r2SCAN run on okayamalite (Ca2B2SiO7) finished: cell volume per atom = 10.2 Å^3/atom; vs experiment: volume = 10.19 Å³/atom (diffraction)
rVV10 run on MgNi2Cl6 (C2/m) finished: wavenumber of the lowest-lying optical phonon at the Brillouin zone centre (negative if imaginary) = 83.78 1/cm
B1WC run on Li2MgSiS4 (I-4), -1% biaxial strain in the (001) plane finished: calculated energy gap = 4.51 eV
HSE06 run on Sr2Au2TiSe5 (C2/m) finished: calculated energy gap = 0.00 eV
r2SCAN run on CuGeBi2 (I-42d) finished: cell volume per atom = 29.6 Å^3/atom
PBEsol run on Hf3Pb3C4Ge2 (Pmm2) finished: heat of formation = 0.75 eV per atom
WC run on Mn4CoAl5 (P4/mmm), -0.5% biaxial strain in the (001) plane finished: total magnetic moment per atom = 0.94 μB/atom
HSE06 run on PdPtNi4B2 (Amm2), -0.8% biaxial strain in the (001) plane (remark: doubtful: it relaxed to a cell whose proportions differ from the given one's by over 8%) finished: calculated energy gap = 0.00 eV
r2SCAN run on Fr2NiH4 (I4/mmm), at 4.5 GPa (remark: doubtful) finished: harmonic mean of the directional hole effective masses = 6.133 m_e
vdW-DF-cx run on ordered MgTe0.2Se0.8 (Immm) finished: wavenumber of the lowest-lying optical phonon at the Brillouin zone centre (negative if imaginary) = 60.07 1/cm
rev-vdW-DF2 run on CsAs4N3O6 (P6/mmm) finished: median optical excitation energy = 7.028 eV, harmonic mean of the directional hole effective masses = 2.717 m_e
r²SCAN+rVV10 run on Ti5Mo4Ru (P4/mmm) finished: heat of formation = -0.18 eV per atom
PBEsol run on La4Ti3O12 (R-3), +3.6% shear strain between [11-20] and [1-100] finished: effective mass of electrons = 1.46 m_e
r2SCAN run on In2Al3N4Sb (Imm2) finished: calculated energy gap = 0.00 eV
HSE06 run on CaMgMn4O10 (Amm2) (remark: not the ground state) finished: cell volume per atom = 12.9 Å^3/atom
optB88-vdW run on Au3TaTe4 (P-42m) finished: DOS within ~0.2 eV of E_F = 0.098 states/eV per atom
PET-OMat-S (machine-learned potential) run on Sc2Al2GaN5 (R-3m) finished: elastic modulus C44 = 104.2 GPa, VRH Poisson's ratio = 0.256, polycrystalline longitudinal elastic wave velocity v_l = 8.938 km s⁻¹, isotropic aggregate V_S = 5.122 km s⁻¹, θ_D from the mean sound velocity = 787.8 K
PBEsol run on Mg4Zn3CdSe8 (C2) finished: harmonic mean of the directional hole effective masses = 0.355 m_e
rev-vdW-DF2 run on KOsOBr4 (C2/m), -2.4% uniaxial strain along [001], other dimensions held finished: DOS within ~0.2 eV of E_F = 0.908 states/eV per atom
WC run on V4WCr3N4 (Amm2), on the lattice of Nb4WCr3N4 finished: calculated energy gap = 0.00 eV
r2SCAN run on Cr2CN (Ama2) finished: DOS within ~0.4 eV of E_F = 0.516 states/eV per atom, E − E(P-6m2 ordering) = 7.247 meV/atom
PBEsol run on Y3AgPd2Si2Ge (Amm2), +2% uniaxial strain along [100] finished: DOS within ~0.2 eV of E_F = 0.576 states/eV per atom, energy relative to the unstrained structure = 2.208 meV/atom, uniaxial stress σ (positive in tension) = 1.889 GPa
PBEsol run on K5H4Br (R-3m) finished: optical absorption threshold at 10 per micron = 3.511 eV, R at 589 nm = 8.345 %, refractive index n (λ = 589 nm) = 1.812, optical constant k at λ = 589 nm = 0.000, refractive index n (λ = 193 nm) = 1.522, optical constant k at λ = 193 nm = 0.598
SevenNet-l3i5 (machine-learned potential) run on TaCo6Ti5 (Cmmm), at 10 GPa finished: cell volume per atom = 12.7 Å^3/atom